Computed values

ordered WSe0.25S1.75 (Cm) | PBE+D3(BJ) (remark: doubtful) | electron band mass: 0.50 m0
TiVO4 (P-421m) | PBEsol | a: 4.571 angstrom | c-axis length: 5.784 angstrom | D_calc: 4.473 g/cm3 | mean NN distance: 1.901 angstrom | shortest V–neighbor distance in the first coordination shell: 1.878 angstrom | maximum distance from V to its first-shell neighbors: 1.943 angstrom
InGaCuO4 (R3m), -0.75% [11-20] uniaxial strain | PBE | average volume per atom: 12.0 A^3/atom
MnP-type NiSi | SevenNet-0 (machine-learned potential) | average volume per atom: 12.2 A^3/atom; vs measured: volume 12.10 Å³/atom (diffraction)
TiOSe (F-43m), on the lattice of ZrOSe | PBEsol | lowest ω_opt(Γ) (< 0 if imaginary): -209.8 1/cm
WTi2ReS8 (P-6m2) | PBE+D3(BJ) | average volume per atom: 17.6 A^3/atom
wurtzite GaP (P63mc), +2% (10-10) biaxial strain | HSE06@PBE | calculated E_g (direct): 2.098 eV; vs measured: GaP (P63mc): band gap 2.19 eV (nanostructure, film, 10 K, photoluminescence excitation)
Pd3NiGe2Si2 (Pm) | AM05 | average volume per atom: 14.6 A^3/atom
ordered HfSe1.5Te0.5 (Pm) | PBE+D3(BJ) | total energy with respect to the P21/m-ordered phase: 1.475 meV/atom
SnGeTiSiO8 (I-4m2), under 10 GPa pressure | PBEsol (remark: doubtful) | hole eff. mass (directional harmonic avg.): 5.289 m0
MnFeTe2, 2D form, uniaxial ΔL/L_0 = -2% along the in-plane direction orthogonal to a shortest lattice vector | PBE | WF: 4.33 eV
Ru2FeSi (Fm-3m) | RPBE | magnetic moment: 0.98 μB per atom
TaSi2C3 (P3m1), -2.4% (0001) biaxial strain | rSCAN | density of states N(E) averaged over approximately E_F ± 0.4 eV: 0.202 states/eV per atom
CaCdHg6S8 (P-42m) | PBE | a: 6.027 angstrom | c-axis length: 12.07 angstrom | D_calc: 6.107 g/cm3 | mean NN distance: 2.598 angstrom | shortest Ca–neighbor distance in the first coordination shell: 2.719 angstrom | maximum distance from Ca to its first-shell neighbors: 2.719 angstrom
YScAlN3 (P3m1), +1% (0001) biaxial strain | PBE | strain energy E_s: 3.037 meV/atom | mean biaxial stress (tension positive): 4.221 GPa
Al4P2AsSb (Pmm2), +3% [001] uniaxial strain | PBEsol | a: 3.987 angstrom | b lattice parameter: 7.983 angstrom | c-axis length: 5.852 angstrom | D_calc: 3.268 g/cm3 | mean NN distance: 2.443 angstrom | shortest Al–neighbor distance in the first coordination shell: 2.412 angstrom
InGa2Sb3 (P63mc) | PET-OMat-S+D3(BJ) (machine-learned potential) | compression modulus: 45 GPa
FeSbS4 (Cmmm) | LDA (remark: doubtful: it includes the strain energy of another functional's geometry) | ΔE_f: -0.19 eV atom⁻¹
InGaSe3 (R32) | LDA | average volume per atom: 23.0 A^3/atom
CuAu-ordered GaP0.5As0.5, +1.6% (001) biaxial strain | PBE | average volume per atom: 22.6 A^3/atom
Sc2PbTiO6 (P4/mmm), lattice parameters set to Sc2PbHfO6 values | PBE | electron band mass: 1.38 m0
Eu2Mn9Ru5 (I-42m) | PBE+U | ΔE_f: 0.33 eV atom⁻¹
Cd3SnTe4 (Imma) | PBE | average volume per atom: 29.6 A^3/atom
HfNb3O8 (Pmmm) | PBEsol | ΔE_f: -2.85 eV atom⁻¹